Computed values

MoCoP (space group Pnma) by DFT-LDA -> average DOS within approximately ±0.4 eV of the Fermi level 0.688 states/eV per atom
Mn5Fe2 (space group C2/c), (001) surface, 12.5 Å film by MEAM (force field) -> surface energy γ 1.8 J/m²
RbCoBiCl6 (space group P312), (11-20) surface, 13.4 Å film by r2SCAN+rVV10 -> maximum spin magnetic moment on a single atom 2.648 μB
Ni2BaGe (space group P6_3/mmc, #194), Si on the Ge site (SiGe), substitution level 1/8 by hybrid DFT (HSE06) -> average DOS within approximately ±0.4 eV of the Fermi level 0.508 states/eV per atom
CuSnSb (space group P3m1), (11-20) surface, 10.1 Å film by mTASK -> work function 4.3 eV
(110) IrRuMnNb surface (space group F-43m, #216), 4.4-Å-thick slab by vdW-DF (remark: doubtful: it includes the strain energy of another functional's geometry) -> surface energy γ 2.1 J/m²
Sn2CuSeS3 (space group R-3m, #166), neutral vacancy on the S sublattice (VS), 28-atom supercell by hybrid DFT (HSE06) -> average DOS within approximately ±0.4 eV of the Fermi level 0.181 states/eV per atom
SnCu4Sr (space group F-43m, #216), Mn on the Cu site (MnCu), substitution level 1/16 by DFT (r2SCAN) -> a-axis lattice constant 7.399 Å, ⟨dNN⟩ (dopant site, 6-fold coordination) 2.634 Å, relative change in volume per atom 1.437 %
(100) InPt2Sr2 surface (space group C2/c, #15), 9.9-Å-thick slab by DFT (PBEsol) -> theoretical VBM–CBM gap 0.0 eV
CsGaCl3 (space group P-1), (010) surface, 19.9 Å film by HISS+SOC -> valence band maximum below the vacuum level 6.9 eV
YHBrI, two-dimensional crystal by HISS (remark: doubtful) -> CBM depth below vacuum 2.3 eV
sodium peroxide (space group P6_3/mmc, #194), N on the O site (NO), substitution level 1/16 by DFT (PBEsol) -> energy of substitution 3.3 eV
RhRu5Ta6, thin film exposing the (100) face, thickness ≈ 12 Å, indexed as {110} in the underlying tetragonal cell, Fe substituted for the outermost Ru by DFT (PBEsol) -> work function 4.4 eV
CuPt4Ca2Si3 (space group P-4m2, #115), neutral Cu-on-Si antisite defect (CuSi) (4-fold site), 30-site supercell, all Δμ = 0 relative to the elemental phases by DFT (r2SCAN) -> defect formation enthalpy ΔHf 1.0 eV
BaSb2O6 (space group P-31m) by DD-RSH-CAM -> theoretical VBM–CBM gap 6.6 eV
(100) AgTi3 surface (space group P4/nmm, #129), 5.7-Å-thick slab by HSE03 (remark: doubtful: the cells may differ in a second way, such as a distortion that only some of them made, so their differences needn't come from the stated change) -> work function 3.7 eV
BiSF, two-dimensional crystal by LAK (remark: doubtful) -> CBM depth below vacuum 4.9 eV
scandium niobate (space group C2/c, #15) by MACE-MPA-0 (machine-learned potential) -> heat of formation -3.1 eV per atom
Ga3In2P5 (space group I-4m2, #119), neutral vacancy on the Ga sublattice (VGa) (site 2 of 2), 30-atom supercell by DFT-LDA (remark: doubtful) -> net magnetic moment of the simulation cell (spin only) 0.343 μB, maximum spin magnetic moment on a single atom 0.070 μB
(11-20) ScMgS2 surface (space group R-3m, #166), 9.0-Å-thick slab by PET-OMat-S (machine-learned potential) -> surface energy γ 0.9 J/m²
Pd5TiSi (space group P4/mmm, #123), neutral Ti-on-Si antisite defect (TiSi), 28-atom supercell by DFT (r2SCAN) -> average DOS within approximately ±0.4 eV of the Fermi level 0.356 states/eV per atom
anti-CdI2-type dititanium oxide, Au on the Ti site (AuTi), 5.56% Au doping by r2SCAN+D3(BJ)-ATM -> average DOS within approximately ±0.4 eV of the Fermi level 0.447 states/eV per atom
(110) SnSSe surface (space group F-43m, #216), 9.4-Å-thick slab by hybrid DFT (HSE06) -> CBM depth below vacuum 4.8 eV
(10-10) GaAg2Ca surface (space group R-3m, #166), 3.9-Å-thick slab by hybrid DFT (HSE06) -> theoretical VBM–CBM gap 0.0 eV
ZrPtSi (space group P63mc) by DFT (r2SCAN) -> average DOS within approximately ±0.4 eV of the Fermi level 0.241 states/eV per atom
GeI2 (space group P63mc), Pb substituting for Ge, 1 in 8 by B3PW91 -> theoretical largest Eg near the Fermi energy 2.979 eV, theoretical ε(lowest unoccupied) − ε(highest occupied) 2.979 eV [expt.: undoped GeI2 (P-3m1): band gap = 2.59 eV (optical measurement)]
TiZr2GeO8 (space group C2/m, #12), neutral vacancy on the O sublattice (VO) (next to 1 Ge, 1 Ti and 1 Zr), 36-atom supercell by DD-r2SCANH -> theoretical largest Eg near the Fermi energy 2.804 eV, theoretical ε(lowest unoccupied) − ε(highest occupied) 2.804 eV
Ti2Hf2P5 (space group C2/m, #12) by TPSS -> volume 18 Å³/atom
SrZn3 (space group C2/m), (100) surface, 10.6 Å film by BEEF-vdW (remark: doubtful: it includes the strain energy of another functional's geometry) -> surface energy γ 0.7 J/m²
Ga4SiO8 (space group C2/m, #12) by DFT (r2SCAN) -> volume 10 Å³/atom
MnSbTe (space group P3m1), sheet, 2 layers by r2SCAN+rVV10 -> cleaving energy 0.6 J/m²
MgScNi, (001) film, about 8 Å thick (on the ordered crystal's own axes), with In for the outermost Mg by MS-PBEl -> average DOS within approximately ±0.2 eV of the Fermi level 0.588 states/eV per atom